Crystal & Symmetry & Case & Method & Remark & Result & measured \\
\hline
trigonal InNiLa & P31m & In-site Mg, 1 in 9 & GGA-PBEsol & - & substitution energy E_sub 0.65 eV & - \\
orthorhombic GaZnMg6 & Amm2 & neutral Zn vacancy, 32-atom cell, from the pure elements & MS0 & doubtful: it includes the strain energy of another functional's geometry & formation enthalpy 0.97 eV & - \\
Ba8La & I4/mmm & (100) surface, 6.3 Å film & vdW-DF3-opt2 & - & E_vac − EF 2.66 eV & - \\
tetragonal AuRbC2 (110) surface & P4/mmm & 6.3 Å film & HSE & - & calculated VBM–CBM gap 3.32 eV & - \\
monoclinic ordered CdS0.2Se0.8 & Cm & - & HSE & - & calculated largest energy gap near the Fermi level 1.581 eV; calculated energy separation between the highest filled and lowest empty states 1.581 eV & - \\
rhombohedral CuLi4Cl5 & R3m & Cl-site Br (site 5 of 5), 20% Br & r²SCAN & - & calculated largest energy gap near the Fermi level 2.160 eV; calculated energy separation between the highest filled and lowest empty states 2.160 eV & - \\
hexagonal lanthanum tribromide & - & Br-site Cl, 1 in 18 & HSE & - & calculated largest energy gap near the Fermi level 4.660 eV; calculated energy separation between the highest filled and lowest empty states 4.660 eV & undoped LaBr3 (P63/m): optical gap 5.4 eV (10 K, synchrotron luminescence excitation spectra) \\
tetragonal Ga2Ir3Fe (101) surface & P4/mmm & 11.4 Å film & HSE & - & net magnetization 0.68 μB/atom & - \\